First-principles data

## LuCo4Ni (P-6m2)
PBE results
mass per unit volume: 9.699 g/cm³
average nearest-neighbor distance ⟨dNN⟩: 2.481 angstrom
a-axis length: 4.840 angstrom
length of lattice vector c: 3.962 angstrom
mean bond length between the Lu site and its 18 nearest neighbours: 3.016 angstrom

## In2GaAs2P5 (R3m)
PET-OMat-S (machine-learned potential) results
average volume per atom: 24.0 Å3/atom

## Cd2Zn2S3Se (P3m1)
revPBE results
harmonic average of the effective mass of holes over crystal directions: 0.345 m_e

## Ca6BiSiN2 (Fm-3m)
r2SCAN results
min. optical phonon freq. at Γ (imag. as negative): 63.19 cm-1

## InAl6Sb7 (R3m), on the lattice of InGa6Sb7
PBE results
CBM effective mass: 0.06 m_e

## W2CoB2 (Immm), +1% uniaxial strain along [100]
PBEsol results
average volume per atom: 10.1 Å3/atom
lab value: unstrained W2CoB2 (Immm): volume 10.26 Å³/atom (diffraction)

## Rb2ZnNiCl6 (P-3m1)
r2SCAN results
average volume per atom: 25.3 Å3/atom

## TiSiO4 (I-4), +0.5% isotropic strain within the (110) plane
PBE results
total energy per atom referenced to zero strain: 0.234 meV atom⁻¹
average of the two in-plane principal stresses (tension taken as positive): 0.419 GPa

## cubic CsPbBr3 (Pm-3m), +2% biaxial strain in the (111) plane, other dimensions held
HSE06 results
calculated electronic band gap: 2.43 eV

## GaAlAsSb (P3m1), at 0.5 GPa
CHGNet 0.3.0 (machine-learned potential) results
average volume per atom: 26.1 Å3/atom

## RbOH (Cmcm), +2% isotropic strain within the (001) plane
PBE0@PBE results
calculated Eg^dir: 5.291 eV

## GaAl3B2N6 (P3m1)
TPSS results
harmonic average of the effective mass of holes over crystal directions: 0.757 m_e

## Ti3Pb2S2 (R-3m)
SCAN results
remark: doubtful: it includes the strain energy of another functional's geometry
E_form: -0.74 eV atom⁻¹

## Sr2LaTaO6 (Pmm2), at 2 GPa
r2SCAN results
remark: doubtful: two programs disagree under PBEsol
CBM effective mass: 0.52 m_e

## GeSb2Te4, 2D sheet
PBE results
harmonic average of the effective mass of holes over crystal directions: 0.229 m_e

## Ru5Pt (P-6m2)
TPSS results
N(E) within ~0.2 eV of EF: 0.908 states/eV per atom

## SrZn2PAs (P3m1)
MACE-MPA-0 (machine-learned potential) results
remark: without LO-TO splitting
highest Γ-point phonon frequency: 254 cm-1

## Fe2PtNi (Cmmm)
EAM (force field) results
average volume per atom: 11.8 Å3/atom

## Ti3PdSi4 (Pm), +1% biaxial strain in the (001) plane
PET-MAD-S 1.6 (machine-learned potential) results
average volume per atom: 15.0 Å3/atom

## ZrAgTeSe (R3m), 8 GPa
PBEsol results
N(E) within ~0.2 eV of EF: 0.570 states/eV per atom
mean carrier speed at the Fermi energy: 4.455 10⁵ m/s

## InAlGa2As2Bi2 (Pm)
PBEsol results
a-axis length: 7.064 angstrom
length of lattice vector b: 4.306 angstrom
length of lattice vector c: 7.459 angstrom
mass per unit volume: 6.214 g/cm³
average nearest-neighbor distance ⟨dNN⟩: 2.556 angstrom
conventional unit-cell parameter β: 90.15 °

## argutite (GeO2)
LDA results
remark: doubtful: it includes the strain energy of another functional's geometry
relative energy E_rel (reference: Fd-3m structure): -373.9 meV atom⁻¹

## L12 Fe3Pt (Pm-3m), 6 GPa
MEAM (force field) results
remark: without LO-TO splitting
highest Γ-point phonon frequency: 247 cm-1

## příbramite (CuSbSe2) (Pnma)
PET-MAD-S 1.6 (machine-learned potential) results
average volume per atom: 24.2 Å3/atom

## SrCaHf2O6 (Fm-3m)
MACE-MPA-0 (machine-learned potential) results
remark: without LO-TO splitting
highest Γ-point phonon frequency: 853 cm-1

## Ni4GeSi3 (R3)
WC results
N(E) within ~0.2 eV of EF: 0.334 states/eV per atom

## delta-Al3Ni2, under uniaxial strain of +1.6% in the [0001] direction
EAM (force field) results
average volume per atom: 15.8 Å3/atom

## rock-salt InAs
PBEsol results
mass per unit volume: 6.979 g/cm³
average nearest-neighbor distance ⟨dNN⟩: 2.826 angstrom
a-axis length: 5.652 angstrom
shortest In nearest-neighbor distance: 2.826 angstrom
lab value: InAs (F-43m): density 5.67 g/cm³

## SiGe5N8 (Pm), ε_biax = +1.5% in the (001) plane, all other strains zero
PET-MAD-S 1.6+D3(BJ) (machine-learned potential) results
total energy per atom referenced to zero strain: 7.737 meV atom⁻¹
average of the two in-plane principal stresses (tension taken as positive): 6.813 GPa

## MgCdSe2 (R-3m), same cell size and shape as MgZnSe2
vdW-DF-cx results
bulk elastic modulus: 100 GPa

## Hg2SnBr6, 2D sheet
HSE06 results
calculated Eg^dir: 2.633 eV

## Al2TaNbO8 (Cm), -2.4% isotropic strain within the (010) plane
SevenNet-l3i5 (machine-learned potential) results
total energy per atom referenced to zero strain: 15.78 meV atom⁻¹
average of the two in-plane principal stresses (tension taken as positive): -8.966 GPa